Computed values

Calculations on Cu₃O (No. 162) with SevenNet-l3i5 (machine-learned potential) (remark: doubtful: it relaxed to a cell whose proportions differ from the given one's by over 8%) yield a mean atomic volume of 10.9 Å³/atom.
Calculations on CsCl-type potassium hydride (-2.4% biaxial strain in the (001) plane) with PBEsol yield a mean atomic volume of 17.7 Å³/atom. In experiments on unstrained KH (Fm-3m), the volume is 23.15 Å³/atom (diffraction).
With PBEsol, we obtain for Li₂H₄O₂BrI (No. 25) (remark: doubtful: two programs disagree under PBEsol) a static εr of 14.1.
Calculations on PbCd₃S₄ (No. 121) with LAK yield a hole effective mass (harmonic mean over directions) of 1.119 m_e.
Calculations on Pt₂AgAu₅ (No. 139) with r2SCAN yield a mean density of states in a window of roughly ±0.4 eV centred on EF of 0.390 states/eV per atom.
With OFR2, we obtain for PdInSb (No. 129) a mean density of states in a window of roughly ±0.2 eV centred on EF of 0.419 states/eV per atom.
Calculations on Au₃VSe₄ (No. 215) with r2SCAN yield a calculated Eg (direct) of 0.896 eV.
Calculations on ZrNbV₄ (No. 216) with PET-OMat-S (machine-learned potential) (remark: without LO-TO splitting) yield a highest phonon wavenumber at q = 0 (without LO–TO splitting) of 302 1/cm.
Calculations on Hg₃Zn₃Se₄Te₂ (No. 8) with Stillinger-Weber (force field) yield a B0 of 58 GPa.
Calculations on Ta₄AuC₂S (No. 187) with MACE-MPA-0 (machine-learned potential) (remark: doubtful: it relaxed to a cell whose proportions differ from the given one's by over 8%) yield a B0 of 189 GPa.
With PBEsol, we obtain for MgCdZn₂Te₄ (No. 115) an electron effective mass m* of 0.10 m_e.
Calculations on Sn₃Ge₈Pb (No. 156) with rVV10 yield a mean atomic volume of 29.5 Å³/atom.
With MN15-L, we obtain for LiSrZnF₆ (No. 149) (-0.75% biaxial strain in the (0001) plane) a calculated energy gap of 0.00 eV.
Calculations on Ca2SnSb2 (Immm) with r²SCAN+SOC yield a mean density of states in a window of roughly ±0.2 eV centred on EF of 0.329 states/eV per atom.
With r2SCAN, we obtain for K₂MgBrClI₂ (No. 71) a static εr of 8.2.
With LDA, we obtain for In₄PAs₂Sb (No. 115) a heat of formation of -0.17 eV/atom.